r2SCAN+rVV10 predicts that HgIn₂GaSnP₅ (C2, no. 5) has a volume of 24.1 Å³/atom.

r2SCAN+rVV10 gives KTbCl4 (P4/nbm) a volume of 25.6 Å³/atom.

LDA predicts that CsCu₇Sn₈ (P3̄m1, no. 164) has a volume of 20.6 Å³/atom.

r2SCAN gives SrCo₂Ga₅ (Immm, no. 71) a volume of 17.4 Å³/atom.

r2SCAN gives Mo₅InB₅ (Cmcm, no. 63) a volume of 11.6 Å³/atom.

r2SCAN predicts that Ta₂CS (P3̄m1, no. 164) has a volume of 15.5 Å³/atom.

r2SCAN gives Hf2ZrC2N (P4/nmm) a volume of 12.4 Å³/atom.

r2SCAN gives FeN (F-43m) a volume of 10.9 Å³/atom. Experiment gives it a volume of 9.99 Å³/atom (diffraction).

r2SCAN predicts that Sc₃AlO₆ (R3̄, no. 148) has a volume of 11.0 Å³/atom.

r2SCAN predicts that Ag₂Te₃O₈ (P2₁/c, no. 14) has a volume of 15.1 Å³/atom.

PBEsol predicts that Nb₃WIr₂Pt₆ (Pmm2, no. 25) has a volume of 15.2 Å³/atom.

r2SCAN gives Ta₅Al₃C (P6₃/mcm, no. 193) a volume of 15.4 Å³/atom.

r2SCAN predicts that CeBiHf₆Si₈O₃₂ (Cm, no. 8) has a volume of 11.2 Å³/atom.

r2SCAN+rVV10 gives BaCaTe₂ (R3̄m, no. 166) a volume of 37.3 Å³/atom.

r2SCAN+rVV10 predicts that NH₄CsAg₂Cd₂I₈ (P222, no. 16) has a volume of 31.5 Å³/atom.

HSE06 predicts that Ag₂BiF₅ (Pnma, no. 62) has a volume of 16.3 Å³/atom.